{"formula": "beryllium tungstate (BeWO4)", "sg": "P3121", "case": "(11-24) slab", "xc": "r2SCAN", "remark": "perhaps lowered by a distortion", "E_surf [J m-2]": 0.6}
{"formula": "Na15AuMo8O32 (sodium gold molybdenum oxide)", "sg": "C2/m", "xc": "r2SCAN", "magnetization M [μ_B/atom]": 0.0}
{"formula": "arsenic pentoxide (As2O5)", "sg": "Pnna", "xc": "HSE06", "mean atomic volume [Å3/atom]": 14, "experimental value": "As2O5 (P212121): volume 12.07 Å³/atom (diffraction)"}
{"formula": "Nb2Mo2MnBeAlSi", "sg": "Ima2", "xc": "r2SCAN", "mean atomic volume [Å3/atom]": 14}
{"formula": "CoTe3 (cobalt telluride)", "sg": "P-31m", "case": "(11-21) slab, without spin polarization", "xc": "r²SCAN+rVV10", "E_surf [J m-2]": 0.6}
{"formula": "Cs2AuIn6", "sg": "I4/mmm", "xc": "r²SCAN+rVV10", "enthalpy of formation [eV atom⁻¹]": -0.2}
{"formula": "HfSnO4 (hafnium tin oxide)", "sg": "Cmmm", "xc": "r²SCAN+rVV10", "mean atomic volume [Å3/atom]": 12}
{"formula": "La31IrO48 (lanthanum iridium oxide)", "sg": "R-3", "case": "(11-20) slab", "xc": "r2SCAN", "E_surf [J m-2]": 0.9}
{"formula": "PrErS3 (praseodymium erbium sulfide)", "sg": "P21/m", "case": "(001) slab", "xc": "r2SCAN", "E_surf [J m-2]": 0.7}
{"formula": "PtIrO4", "sg": "Cmmm", "case": "(010) surface", "xc": "r2SCAN", "E_surf [J m-2]": 1.2}
{"formula": "ordered SnTe0.25Se1.75", "sg": "R3m", "xc": "r²SCAN+rVV10", "mass density [g/cm³]": 5.79, "energy relative to competing phases [meV/atom]": 23, "cohesive energy per atom [eV atom⁻¹]": 3.30}
{"formula": "cubic zinc peroxide", "case": "(211) slab", "xc": "r2SCAN", "remark": "may be polar", "E_surf [J m-2]": 1.2}
{"formula": "Ni2GeTe", "sg": "R3m", "xc": "r2SCAN", "remark": "the magnetic order is undecided", "magnetization M [μ_B/atom]": 0.0}
{"formula": "ordered BeTe0.25S0.75", "sg": "Pmn21", "xc": "a search for surface states (r²SCAN)", "remark": "may differ on a face or cut of like energy", "calculated combined extension of occupied and unoccupied surface states into the gap [eV]": 0.34, "calculated energy by which filled surface states extend into the bandgap [eV]": 0.16, "calculated extension of empty surface states into the gap from the conduction band edge [eV]": 0.18}
{"formula": "CaMgTe2 (calcium magnesium telluride)", "sg": "R-3m", "xc": "r²SCAN+rVV10", "ionisation energy of a hydrogen-like donor [meV]": 34.7, "donor Bohr radius [Å]": 13.4, "effective static dielectric constant seen by a point charge": 15.0}
{"formula": "Mn5MoO13 (manganese molybdenum oxide)", "sg": "P-3", "xc": "r²SCAN+U+rVV10", "mean atomic volume [Å3/atom]": 12}
{"formula": "NaCrF6", "sg": "Pnma", "xc": "r²SCAN+U+rVV10", "bulk elastic modulus [GPa]": 29}
{"formula": "In2O3", "sg": "P-3", "xc": "r²SCAN+rVV10", "enthalpy of formation [eV atom⁻¹]": -1.7, "experimental value": "In2O3 (Ia-3): formation enthalpy -925.8 kJ/mol (298 K, Kubaschewski thermochemical tables)"}
{"formula": "OsFeSc4CsTe2", "sg": "P4/mmm", "xc": "r2SCAN", "maximum local magnetic moment [μ_B]": 1.01, "volume magnetization μ0M [T]": 0.00, "energy gain of the FM state over the most stable alternative spin configuration [meV per magnetic atom]": -80}
{"formula": "chalcopyrite silver gallium telluride", "xc": "r²SCAN+rVV10", "mass density [g/cm³]": 5.96, "energy relative to competing phases [meV/atom]": -25, "cohesive energy per atom [eV atom⁻¹]": 3.10, "experimental value": "density 6.05 g/cm³ (chalcopyrite, X-ray), cohesive energy 2.81 eV per atom (mass spectrometry)"}
{"formula": "Mo16V16O87Te", "sg": "R3m", "case": "without spin polarization", "xc": "r²SCAN+rVV10", "mass density [g/cm³]": 3.79, "cohesive energy per atom [eV atom⁻¹]": 5.69}
{"formula": "intermetallic TaRu2", "sg": "Immm", "xc": "r2SCAN", "mean atomic volume [Å3/atom]": 15}
{"formula": "ScRu3Be2Al6", "sg": "P6/mmm", "xc": "PBEsol", "bulk elastic modulus [GPa]": 150}
{"formula": "Sc7TiP8", "sg": "Fm-3m", "xc": "r2SCAN", "mass density [g/cm³]": 3.46, "energy relative to competing phases [meV/atom]": 15, "cohesive energy per atom [eV atom⁻¹]": 5.38, "D(EF) [per eV per atom]": 0.17}
{"formula": "hexagonal gallium(III) sulfide", "xc": "r2SCAN", "ionisation energy of a hydrogen-like donor [meV]": 52.9, "donor Bohr radius [Å]": 14.9, "effective static dielectric constant seen by a point charge": 9.2}
{"formula": "ordered W0.6Mo0.4O3", "sg": "P21/m", "xc": "r²SCAN+rVV10", "magnetization M [μ_B/atom]": 0.0}
{"formula": "Mg3Pt5B (magnesium platinum boride)", "sg": "P-62m", "xc": "r2SCAN", "energy relative to competing phases [meV/atom]": 36, "D(EF) [per eV per atom]": 0.25}
{"formula": "TaMoO4 (tantalum molybdenum oxide)", "sg": "I41md", "case": "(100) slab", "xc": "r2SCAN", "*CO adsorption energy ΔE from r2SCAN [eV]": -1.38, "*H2O adsorption energy ΔE from r2SCAN [eV]": -1.32, "r²SCAN relative adsorption energy ΔΔE_ads(CO − H2O) [eV]": -0.06}
{"formula": "Ta4MnSi3 (tantalum manganese silicide)", "sg": "I4/mcm", "case": "(310) slab", "xc": "r2SCAN", "work function Φ [eV]": 4.2}
{"formula": "intermetallic Pt7Ag8Sn", "sg": "Amm2", "xc": "a learned potential, on a structure that the potential relaxed and DFT didn't", "volume after relaxation with a machine-learning interatomic potential instead of DFT [Å3/atom]": 15.96, "formation energy from a machine-learning potential on its own relaxed structure without DFT relaxation [eV atom⁻¹]": -0.043, "energy relative to competing phases from a machine-learning potential, on a geometry optimized with the potential but not with DFT [meV/atom]": 83}
{"formula": "CmHf6N9", "sg": "R-3", "case": "neutral N vacancy", "xc": "r2SCAN", "change in total cell magnetization due to one vacancy [μ_B]": 0.06}
{"formula": "NaSi13C12H9", "sg": "P1", "xc": "r2SCAN", "enthalpy of formation [eV atom⁻¹]": -0.2}